Crystal, Space group, System, Functional, Remark, Result, experiment
BaZrO3, "I4/mcm, No. 140", "Re_Zr, 1 out of 6", Hartree-Fock, -, computed gap between filled and empty levels 11.36 eV, -
Pd2Bi, "P-62m, No. 189", -, PBEsol, -, lowest optical phonon at the zone centre (negative if imaginary) 30.29 cm⁻¹, -
MgTiTa2O8, "C2, No. 5", "neutral Ti_Ta (8-fold site), supercell of 24 atoms", r2SCAN, -, mean outward shift of the defect site's first shell of neighbours 0.031 Å; largest shift of a host atom 0.191 Å, -
Zn8SeTe7, Pmm2, -, HSE06, -, onset of strong absorption (10 per μm) 3.231 eV; reflectance at 589 nm 24.38 %; refractive index at 589 nm 2.951; refractive index at 193 nm 1.638, -
Na2AlGaP2H2, Cm, -, r2SCAN, -, mean distance from Al to its nearest neighbour 1.661 Å; mean distance from Ga to its nearest neighbour 1.638 Å, -
CdS, "R3m, No. 160", -, r²SCAN+D3(BJ), -, volume 25.0 Å³/atom, CdS (F-43m): volume 24.81 Å³/atom (diffraction)
Ca2VO3, C2/m, "Zr substituting for V, 1 in 8", r²SCAN+rVV10, -, net spin moment of the cell 1 μB; largest spin moment on one atom 2.307 μB, -
SrRhCoSn2, P4/nmm, -, HSE06, -, density of states within about 0.4 eV of the Fermi level 0.487 states/eV per atom, -
Cs2Ga2As2O, -, "(110) thin film, thickness: approx. 8 Å, indexing: ordered cell", LDA, -, ionization energy 3.30 eV, -
TaWMo2Se8, Imm2, "In substituting for Mo, 1 in 4", SCAN+rVV10, doubtful: it includes the strain energy of another functional's geometry, substitution energy 4.29 eV, -
CsCaMnCl6, "C2, No. 5", -, HSE06, -, largest spin moment on one atom 3.852 μB, -
HfTiAsP, P63mc, "Se substituting for P, 1 in 8", r²SCAN+rVV10, -, density of states within about 0.4 eV of the Fermi level 0.350 states/eV per atom, -
Rb11SrK4Zn8Ge8, "Cm, No. 8", -, r²SCAN+rVV10, doubtful, largest spin moment on one atom 0.015 μB, -
Sc5GeS4 (100) surface, "I4/m, No. 87", t_film = 8.2 Å, PET-OMat-S (machine-learned potential), -, surface energy 0.82 J/m2, -
HfZr3Se8, "R-3m, No. 166", "2D slab, 3-layer slab", HSE06+D3, -, electron affinity 5.13 eV, -
GdAl2Si2, P-3m1, "(11-20) surface, 8.3 Å film", PBEsol, -, net magnetic moment 1.43 μB/atom, -